DFT-PBEsol predicts that BaIrSi (P4/nmm) has a bulk modulus K of 32 GPa.
HSE06 with spin-orbit coupling where it matters, averaged at 300 K, over all directions gives Cd$_{2}$ZnTe$_{3}$ (Cc) a direction-averaged hole mass from HSE06 of 0.50 m_e.
derived from HSE06, and from the study of doping limits (r2SCAN+rVV10, against HSE06's band edges) predicts that CsGe$_{4}$BSe$_{10}$ (I-4) has an energy difference between the n-type and p-type doping limits of 0.25 eV.
r2SCAN+rVV10 predicts that pure-silica chabazite (SiO$_{2}$) has a mean atomic volume of 22 A^3/atom. Experiment gives SiO2 (P3121) a volume of 12.58 Å³/atom (diffraction).
r2SCAN+rVV10 gives Bi2Se2S (R-3m) a bulk modulus K of 34 GPa.
DFT-r2SCAN predicts that Ta$_{3}$Re (Fm-3m) has a shear elastic modulus of 79 GPa and a modulus of elasticity of 213 GPa.
r2SCAN+rVV10 predicts that Ti6Re2Os3Hg5 (Pmmm) has a mean atomic volume of 18 A^3/atom.
DFT-r2SCAN gives a (-112) slab of BaHf$_{15}$O$_{31}$ (P1) a specific surface energy of 1.3 J m⁻².
DFT-PBEsol predicts that TaNi$_{2}$Ru (P4/mmm) has a density ρ of 13.03 g cm⁻³, an energy relative to competing phases of -3 meV/atom and a total DOS at the Fermi energy of 0.99 per eV per atom.
the study of adsorption in HSE06 (starting from r2SCAN's structures) gives the (001) surface of Mo4PdInN2 (P2/m) an E$_{ads}$(H) from HSE06 of -0.02 eV.
r2SCAN+rVV10 gives Ac$_{3}$BiS$_{3}$ (R3c) a bulk modulus K of 62 GPa.
DFT-PBEsol predicts that Sc3Ni6Si2 (Im-3m) has a formation energy per atom of -0.8 eV per atom.
BEEF-vdW gives CaSc$_{8}$SiS$_{10}$ (P1) (compare: mixture) an E$_{f}$ (BEEF-vdW) of -1.854 eV per atom, a standard deviation σ$_{BEEF}$ of the formation energy E$_{f}$ of 0.164 eV per atom, a spread of ΔE = E − E(competing-phase mixture) of 19 meV/atom and an ensemble probability of stability against decomposition into its competing phases of 2 %.
HSE06+D3 predicts that CuBe2InTe4 (I-42m) has a net spin moment of 0.0 Bohr magnetons per atom.
DFT-r2SCAN predicts that Ti$_{3}$Ga (I4/mmm) has a net spin moment of 0.0 Bohr magnetons per atom.
DFT-r2SCAN gives Mg3Be8Al6Si2N16 (P-3m1) a shear elastic modulus of 142 GPa and a modulus of elasticity of 341 GPa.
r2SCAN+rVV10 gives Li2MgF4 (Fd-3m) a formation energy per atom of -3.4 eV per atom.
DFT-r2SCAN gives NaSrInO$_{3}$ (C2/m) a density ρ of 5.52 g cm⁻³, an energy relative to competing phases of 43 meV/atom and a cohesive energy of 4.49 eV per atom.
DFT-r2SCAN predicts that a (0001) slab of geikielite (MgTiO$_{3}$) has an ionisation energy I at the semilocal level of 6.05 eV and a χ (semilocal DFT) of 1.99 eV.
DFT-r2SCAN gives PtSbPo (P2$_{1}$3) a shear elastic modulus of 39 GPa and a modulus of elasticity of 102 GPa.
r2SCANh predicts that Sr$_{3}$Bi$_{3}$O$_{7}$ (P2$_{1}$/m) has a calculated direct gap E$_{g}$^dir of 1.92 eV, a calculated SOC-corrected band gap of 1.79 eV, a density ρ of 6.53 g cm⁻³ and an energy relative to competing phases of 20 meV/atom.
DFT-r2SCAN gives Mg2NiF6 (P42/mnm) a formation energy per atom of -3.3 eV per atom.
DFT-r2SCAN gives a (111) slab of NiBe$_{3}$ (Pm-3m) a non-dissociative H$_{2}$S adsorption energy with the r2SCAN functional of -0.25 eV.
DFT-r2SCAN gives Ir$_{2}$VO$_{6}$ (P4$_{2}$/mnm) a shear elastic modulus of 111 GPa and a modulus of elasticity of 294 GPa.